Simulation summary

[vdW-DF-C09] InAgYCa in F-43m, No. 216: density of states within about 0.2 eV of the Fermi level = 0.547 states/eV per atom, mean Fermi velocity = 5.259 10⁵ m/s
[LDA] GaNbZrC in P63mc, No. 186: energy of formation = -0.7 eV per atom
[HSE06+D3] YLiCl4 in C2/m, No. 12, -1% uniaxial strain along [010]: calculated band gap = 5.2 eV
[PBEsol] PbHgS2 in P3m1: mean electron mass = 0.16 electron masses
[PBEsol] Nb2TaAsP2 in Imm2, No. 44: bulk modulus = 199 GPa
[SevenNet-0 (machine-learned potential)] NaSrZnBi in F-43m: volume = 30 Å³ per atom
[SevenNet-l3i5+D3(BJ) (machine-learned potential)] NaSr2O6I in R-3: lowest optical phonon at the zone centre (negative if imaginary) = 48.77 cm⁻¹
[r2SCAN] RuNi in P4/nmm: resistivity from phonons at 300 K (in the basal plane) = 9.927 μΩ cm, resistivity from phonons at 300 K (along c) = 13.42 μΩ cm, electron-phonon coupling constant λ = 0.456, electrons' mean free path at 300 K = 4.775 nm
[optPBE-vdW] PtZrHfSe6 in P3m1, No. 156, -0.5% biaxial strain in the (0001) plane: energy relative to the unstrained cell = 0.569 meV/atom, mean in-plane stress, positive in tension = -0.692 GPa
[HSE06] β-GaCo: volume = 11 Å³ per atom [expt.: volume 11.92 Å³/atom (diffraction)]
[PET-OMat-S (machine-learned potential)] Cu2MgSiSe4 in I-42m, No. 121: volume = 22 Å³ per atom [expt.: Cu2MgSiSe4 (Pmn21): volume 21.98 Å³/atom (293 K, diffraction)]
[HSE06] CuSiAsSe in R3m: lowest optical phonon at the zone centre (negative if imaginary) = 64.93 cm⁻¹